Simulation summary

1. GaNi2Si [P4/mmm]: DFT-r2SCAN mean atomic volume 11.4 A^3/atom
2. TiSi2C3 [Imm2]: SCAN+rVV10 mean atomic volume 11.2 A^3/atom
3. PbRb4P2 [R-3m]: PBEsol+D3 mean atomic volume 40.5 A^3/atom
4. Ca2AsPS6 [R3], ε_biax = -1% in the (0001) plane: HSE06+D3 mean atomic volume 24.7 A^3/atom
5. Zr3S3Se2Te [Cm]: r2SCAN+D3(BJ)-ATM mean atomic volume 25.7 A^3/atom
6. cubic perovskite SrSiO3, -0.8% axial strain in the [110] direction: DFT (LDA) mean atomic volume 9.6 A^3/atom; vs experiment: unstrained SrSiO3 (C2/c): volume 14.87 Å³/atom (293 K, diffraction)
7. Ga2Fr2Sb2O [C2/m]: DFT-HSE06 mean atomic volume 32.2 A^3/atom
8. AlAu2Ta [P63/mmc]: EAM (force field) (remark: doubtful: it relaxed to a cell whose proportions differ from the given one's by over 8%) mean atomic volume 18.9 A^3/atom
9. SrGe5Te6 [C2/m]: DFT-r2SCAN mean atomic volume 29.3 A^3/atom
10. Mg2RaS2O [Immm]: DFT-r2SCAN mean atomic volume 21.0 A^3/atom
11. CsBrF6 [R-3m]: PET-OMat-S+D3(BJ) (machine-learned potential) mean atomic volume 19.2 A^3/atom; vs experiment: CsBrF6 (R-3): volume 17.48 Å³/atom (diffraction)
12. CaTiNi2 [P4/mmm]: DFT (LDA) mean atomic volume 15.3 A^3/atom
13. AlIn2N3 [P-3m1], ε_biax = -0.8% in the (0001) plane: DFT-PBEsol mean atomic volume 11.0 A^3/atom
14. TiHf2Si6 [C222]: rSCAN mean atomic volume 15.5 A^3/atom
15. Ni4Fe3Ge [P4/mmm], at a pressure of 8 GPa: DFT-HSE06 (remark: doubtful: the cell isn't fully relaxed) mean atomic volume 11.4 A^3/atom
16. KBaI3 [Cmcm]: DFT-r2SCAN mean atomic volume 48.4 A^3/atom